Simulation summary

[optB86b-vdW] Nb2CAs MAX phase (P63/mmc): V/N = 14 Å³ per atom
[r2SCAN+rVV10] Ge3 Ti5 (P63/mcm): V/N = 16 Å³ per atom [observed: volume = 16.06 Å³/atom (diffraction)]
[HSE] In(OH)3 (indium(III) hydroxide) (R-3): V/N = 9 Å³ per atom
[PET-OMATPES (a learned potential that was trained on r2SCAN), at its own relaxed structure and not DFT's] L12 CrPt3: V/N = 15 Å³ per atom [observed: volume = 14.52 Å³/atom (diffraction)]
[PBE0] SrGa2O4 (P21/c): V/N = 14 Å³ per atom [observed: volume = 14.42 Å³/atom (diffraction)]
[B3LYP] ErPdSb (F-43m): V/N = 24 Å³ per atom
[BEEF-vdW] antifluorite beryllium carbide: V/N = 7 Å³ per atom [observed: volume = 6.77 Å³/atom (diffraction)]
[r2SCAN+D4] orthoferrite YFeO3: V/N = 11 Å³ per atom [observed: volume = 11.19 Å³/atom (diffraction)]
[r2SCAN+rVV10] orthorhombic cesium lead tribromide: V/N = 39 Å³ per atom [observed: volume = 39.83 Å³/atom (diffraction)]
[optB88-vdW] α-GeTe (R3m): V/N = 28 Å³ per atom [observed: GeTe (Fm-3m): volume = 27.16 Å³/atom (diffraction)]
[r²SCAN] β-potassium hexafluoroaluminate: V/N = 15 Å³ per atom
[PET-MAD (a learned potential that was trained on r2SCAN), at its own relaxed structure and not DFT's] α-diplatinum silicide: V/N = 15 Å³ per atom [observed: volume = 15.49 Å³/atom (diffraction)]
[RPBE] AgInTe2 (I-42d): V/N = 37 Å³ per atom [observed: volume = 33.02 Å³/atom (diffraction)]
[vdW-DF-cx] In2 S6 Zn3 (P3m1): V/N = 21 Å³ per atom [observed: volume = 22.29 Å³/atom (diffraction)]
[r2SCAN+D3] cooperite (platinum monosulfide): V/N = 18 Å³ per atom [observed: volume = 18.36 Å³/atom (diffraction)]
[AM05] Ba(IO3)2·H2O (C2/c): V/N = 15 Å³ per atom [observed: volume = 14.91 Å³/atom (diffraction)]